Computed values

formula  space group  case  method  formation enthalpy [eV atom⁻¹]  experimental value
Cu2Al2SeS3  Pm  -  r²SCAN+rVV10  -0.89  -
Pt<sub>3</sub>Y  P6<sub>3</sub>/mmc, hexagonal  -  DFT (r2SCAN)  -1.03  Pt3Y (Pm-3m): formation enthalpy = -347.6 kJ/mol (direct synthesis calorimetry)
LaBiGeO6  P312  -  r²SCAN+rVV10  -2.11  -
Pd<sub>4</sub>Nd<sub>8</sub>CaBa<sub>3</sub>O<sub>20</sub>  Fdd2, orthorhombic  ISPIN = 1  DFT (r2SCAN)  -2.85  -
TlSbO2  P2/c  -  r²SCAN+rVV10  -1.21  -
dimanganese boride  I4/mcm, tetragonal  ISPIN = 1  DFT (PBE)  -0.38  Mn2B (tetragonal, I4/mcm): formation enthalpy = -91.6 kJ/mol (298 K)
Zn<sub>7</sub>MgC<sub>4</sub>O<sub>16</sub>  Pm, monoclinic  -  DFT (r2SCAN)  -1.54  -
Th2Ge2As  I4/mmm  -  r²SCAN+rVV10  -1.01  -